First-principles data

GeSi3 in Pmma, (110) surface, 4.1 Å film, hydrogen-capped by optB88-vdW → electron affinity χ 3.25 eV
SnSi2Ge3(11-20) surface in P3m1, trigonal, d_slab = 6.1 Å, hydrogen termination by DFT-PBEsol → electron affinity χ 3.29 eV
K4ZnAs2 (potassium zinc arsenide) in R-3m, rhombohedral, (11-20) slab, 14.2 Å slab by RPBE → electron affinity χ 2.30 eV
Ge2SSe in P2_1/m, monoclinic, 2D form, 2 ML by DFT (LDA) → electron affinity χ 3.81 eV
ScCu3In2O6 (scandium copper indium oxide) in C2/m, monoclinic, (0 1 0) slab, 9.8 Å slab by r²SCAN+rVV10 → electron affinity χ 3.53 eV
InGa3Se2S2 in Pm, monoclinic, 2D form, 1 layer thick by HSE06@PBE → electron affinity χ 3.63 eV
B2NP(11-20) surface in R3m, rhombohedral, 8.7 Å slab by DFT-PBE → electron affinity χ 4.58 eV
titanium orthosilicate(1 0 0) surface in Cmmm, orthorhombic, 12.6 Å slab by DFT-PBE → electron affinity χ 6.16 eV
rock-salt BaSe in Fm-3m, (110) surface, 11.6 Å film by DFT-PBE → electron affinity χ 2.26 eV [lab value: BaSe (cubic, Fm-3m): electron affinity 0.95 eV (298 K)]
rhombohedral germanium monoselenide in R3m, rhombohedral, 2D form, 1 layer thick by rev-vdW-DF2 (remark: doubtful) → electron affinity χ 3.98 eV [lab value: GeSe (Pnma): electron affinity 4.27 eV (ionisation energy less the band gap)]
In3Ga3Sb2As4(0 1 0) surface in Cm, monoclinic, 6.4 Å slab by PBEsol0 → electron affinity χ 4.08 eV
beta-gallium monosulfide in P6_3/mmc, hexagonal, 2D form, 2 ML by PBE+D3(BJ) → electron affinity χ 3.84 eV
B3NP2(1 0 0) surface in Imm2, orthorhombic, 9.0 Å slab by DFT-HSE06 → electron affinity χ 4.19 eV
Mo3S4Se2, 2D form by RPBE → electron affinity χ 3.81 eV
Li2Ga2Se3S(0 1 0) surface in Cm, monoclinic, 3.9 Å slab by DFT-PBEsol → electron affinity χ 3.57 eV
AsPTe3 in C2/m, monoclinic, 2D form, 2 ML by HSE06@PBE → electron affinity χ 3.99 eV